Computed values

Task: estimate the PBE result for R8 Ge (R-3) (+1.6% biaxial strain in the (0001) plane).
Answer: volume 22.1 Å³/atom
In experiments on unstrained Ge (Fd-3m), the volume is 22.63 Å³/atom (298 K, diffraction).

Task: estimate the r2SCAN result for Sr2HfGeO6 (Fm-3m).
Answer: volume 12.3 Å³/atom

Q: What does MACE-MPA-0 (machine-learned potential) give for Mn3AlC (Pm-3m) (-1.6% uniaxial deformation along [110])?
A: The volume is 11.2 Å³/atom.

Q: What does PET-MAD-S 1.6 (machine-learned potential) give for YGa2N3 (P-3m1)?
A: The volume is 11.0 Å³/atom.

Task: estimate the PBEsol result for InN (indium(III) nitride) (P-6m2).
Answer: volume 13.0 Å³/atom
Experimentally, InN (P63mc) has a volume of 15.39 Å³/atom (diffraction).

Q: What does PBEsol give for Au4GaAl7 (R3m)?
A: The volume is 18.0 Å³/atom.

Task: estimate the PBEsol result for Pd2Co3 (R-3m) (ε_biax = +0.8% in the (001) plane).
Answer: volume 12.4 Å³/atom

Task: estimate the PBE result for KCaCO3F (P-6m2).
Answer: volume 14.8 Å³/atom
In the lab, KCaCO3F (P-6m2) shows a volume of 14.32 Å³/atom (293 K, diffraction).